Calculated properties

## protonolysis reaction TaCl₅ + (CH₃)₂NNH₂ → Ta(CH₃N(CH₃)NH)Cl₄ + HCl in the gas phase
CCSD(T)//ωB97X-D3(BJ) results
remark: the same calculation in ωB97M-V missed its lab check on transition metals' reaction enthalpies
enthalpy change of the reaction at 298 K: -41.6 kJ/mol

## loss of one H atom from adsorbed CH₃CHCH to the Mo(111) surface, leaving CH₃CCH* and H*
optB88-vdW//rev-vdW-DF2 results
remark: not checked against measurements
reaction energy at infinite separation of the adsorbed species: -0.50 eV

## L12 Mg3In [Pm-3m], (111) top surface, current along [10-1], single crystal with fully diffuse surfaces
r2SCAN + a Boltzmann size-effect model results
remark: not checked against measurements; its bulk resistivity comes from a calculation that missed its lab check
film resistivity ρ at t = 5 nm, T = 295 K: 14.1 μΩ·cm
film resistivity ρ at t = 10 nm, T = 295 K: 10.4 μΩ·cm
film resistivity ρ at t = 20 nm, T = 295 K: 8.33 μΩ·cm

## gas-phase reaction MoO2Br2 + B(OH)(OSiH3)2 → MoO2(OB(OSiH3)2)Br + HBr, second reactant: a molecular model of boron's hydroxyl; surface modeled: silica
r2SCAN-D4//ωB97X-D3(BJ) results
remark: not checked against measurements
enthalpy change of the reaction at 298 K: 23.3 kJ/mol

## free pair of neutral manganese and bromine atoms, zero of energy at infinitely separated atoms, lowest electronic state obtained
scalar-relativistic CCSD(T) results
remark: not checked against measurements
interatomic potential energy U(r) at r = 0.9 Å: 180.8 eV
interatomic potential energy U(r) at r = 1.1 Å: 71.99 eV
interatomic potential energy U(r) at r = 1.2 Å: 46.06 eV
interatomic potential energy U(r) at r = 1.3 Å: 29.18 eV
interatomic potential energy U(r) at r = 1.4 Å: 18.19 eV
interatomic potential energy U(r) at r = 1.5 Å: 10.90 eV

## Ni₂Si [Pnma], isolated [001] wire in vacuum, 0.64 nm in diameter,, Ni₁₄Si₇ per period, 21 atoms in total
RPBE on rescaled r2SCAN geometries results
remark: not checked against measurements
energy per atom relative to the bulk crystal at 0 K: 0.812 eV per atom
excess energy normalized by the nominal surface area at 0 K: 1.87 J m-2

## O-loss channel forming TaF⁻ in DEA to gaseous TaOF
ωB97M-V//ωB97X-D3(BJ) results
remark: not checked against measurements; spin-contaminated
Eth (thermochemical, 0 K): 7.12 eV

## beta-Si₃N₄, N_Si defect, overall spin moment 1 μB when the defect charge is 0, 0 μB when it is -1, metastable arrangement when it is 0
r2SCAN meta-GGA results
remark: this method missed its lab check
(-1/0) acceptor level above the valence band: 1.13 eV
(-1/0) acceptor level below the conduction band: 3.86 eV

## gaseous S(OH)(OEt)⁺, doublet, cation of: ethoxo(hydroxo)sulfur
ωB97X-D3(BJ) results
vibrational zero-point energy: 2.333 eV

## amorphous InGaZnO_x (In/Ga/Zn molar ratio 1/2/1), O atom (bonded to 3 In; 3.46 Å from the defect) at an O vacancy (charge 0; the missing O was bonded to 1 In, 2 Ga and 1 Zn; nearest metals Ga at 1.6 Å, In at 1.7 Å, Ga at 2.1 Å, Zn at 2.5 Å and Zn at 3.6 Å)
LAK on r2SCAN geometries results
remark: such values missed their lab check; a learned potential made the glass
oxygen-17 quadrupolar coupling C_Q: 5.43 MHz

## platinum (111) surface, bare before adsorption, with 7.5 × 10¹⁴ Br atoms/cm² adsorbed, removal of one surface atom as PtBr2(g), 0.80 nm² slab cell
rev-vdW-DF2//r2SCAN+rVV10 results
remark: not checked against measurements; a rebuilt layer, which a real surface needn't reach; an upper bound
ΔE_removal at the most favorable site found, with any ligands drawn from the surface: 3.34 eV

## Cs₂AgAuCl₆ [Fm3̄m]
r2SCAN meta-GGA results
remark: without dispersion, so weakly bound layers or chains may lie too far apart
lattice parameter along the a axis: 10.298 angstrom
experiment: a = 10.45 Å (diffraction)

## one Cl atom replacing one O atom in amorphous Ga-Zn oxide (Ga:Zn atomic ratio 1:5), O site, original bond lengths 1.84 Å (Ga) and 1.96, 2.06, 2.15 Å (Zn)
HISS results
remark: a learned potential made the glass; not checked against measurements; one site in one model; the ion has left its site, so it's more like an interstitial near a neutral vacancy
(-1/+1) transition level below the conduction band: 0.29 eV

## H₂/RhAl(110) with mixed Al/Rh termination
r2SCAN+rVV10//rev-vdW-DF2 results
remark: the same calculation in rev-vdW-DF2 missed its lab check
ΔE_ads (negative for stable adsorption): -0.71 eV

## bare WC(0001), ending in W, MoCl5 adsorbed, in-plane cell area 0.88 nm², pressure of the gas 10 Pa
transition-state theory on rev-vdW-DF2//r2SCAN+rVV10 results
remark: not checked against measurements; a lower, reacted state exists; the adsorbed molecule has a nearly broken bond
log₁₀ of the equilibrium fractional surface coverage of the undissociated molecule at 250 °C, reactions excluded: 0.0

## Si vacancy near the interface of SiO2 on Si(001) under 1.5% biaxial tension, 7.6 Å into the Si from interface 1, at a site bonded to 4 Si
HISS results
remark: one site in one model; one charge is only metastable; the same calculation in HSE06 missed its lab check
(+2/+1) charge transition level above the Si VBM: -0.25 eV